When a (010) slab of ordered Sc₀.₆In₀.₄N (Immm) (9.1 Å thick film) is calculated with PBEsol, the electron affinity χ is 2.82 eV. Experiment gives MgTi2O5 (Cmcm) a formation enthalpy of -2509.3 kJ/mol (298 K, solution calorimetry). We ran PBEsol on pseudobrookite MgTi₂O₅ (remark: doubtful: it includes the strain energy of another functional's geometry) and found that its formation energy per atom is -3.04 eV atom⁻¹. In the lab, KAgO (I4/mmm) shows a volume of 22.40 Å³/atom (diffraction). When KAgO (I4/mmm) is calculated with MACE-MPA-0 (machine-learned potential), the average volume per atom is 23.5 Å³/atom. We ran PBE on Co substituting for Mn in MnFe3 (Cmmm) (25% Co) (remark: doubtful) and found that its density of states within about 0.4 eV of the Fermi energy is 1.002 states/eV per atom, its spin polarization near EF is 24.21 %, its net spin magnetic moment per cell is 31.1 μ_B and its largest local spin magnetic moment μ_spin is 2.354 μ_B. We ran LAK on As substituting for Ge (As(Ge)) (site 6 of 7) in Ge₇Si₅ (P3m1) (3.57% As doping) (remark: doubtful: the moment doesn't fit the electron count, so bands are partly filled on this k-mesh) and found that its net spin magnetic moment per cell is 0.771 μ_B and its largest local spin magnetic moment μ_spin is 0.023 μ_B. When a (111) slab of vacancy-ordered double perovskite Cs₂TeI₆ (6.7 Å thick film) is calculated with PBE0@PBE, the ionization potential (IP) is 6.56 eV. We ran PET-OMAD-S (machine-learned potential) on HfTiC (R3m) and found that its formation energy per atom is -0.68 eV atom⁻¹. When YAuH₂O₄ (Pm) is calculated with PBE, the calculated Eg is 0.00 eV. When a (10-10) thin film of Ti (thickness ≈ 10 Å, Ta substituted for the outermost Ti) is calculated with PBEsol, the E_vac − EF is 4.87 eV. We ran PBE on ZrWCO (R3m) and found that its density of states within about 0.4 eV of the Fermi energy is 0.336 states/eV per atom. We ran rigid-ion Morse (force field) on ordered Sr₀.₆Ca₀.₄O (C2/m) (remark: without LO-TO splitting) and found that its ω_max(Γ) is 499 cm-1. When TaW6 (Fmmm) is calculated with r2SCAN, the cell parameter a is 3.185 Å, the cell parameter along the b axis is 4.516 Å, the lattice constant c is 31.57 Å, the theoretical density is 18.78 g cm⁻³, the average distance from each atom to its closest neighbor is 2.741 Å and the mean bond length at the Ta site for 8-fold coordination is 2.787 Å. When a (110) thin film of SrCd (thickness ≈ 11 Å, Ba substituted for the outermost Sr) is calculated with PBEsol, the density of states within about 0.2 eV of the Fermi energy is 1.013 states/eV per atom. When a sheet of AlGaCl6 (C2) (1 layer) is calculated with PBE+D3(BJ), the cleaving energy is 0.18 J/m². In experiments on BN (P-6m2), the optical gap is 6.15 eV (nanostructure, 1 layer, 4 K, deep-UV reflectance contrast). We ran r2SCAN on a freestanding sheet of BN (P-6m2) (number of layers: 1) and found that its calculated Eg is 5.25 eV. Experimentally, InN (P63mc) has a volume of 15.39 Å³/atom (diffraction). When rock-salt InN (Fm-3m) is calculated with r2SCAN, the average volume per atom is 12.7 Å³/atom.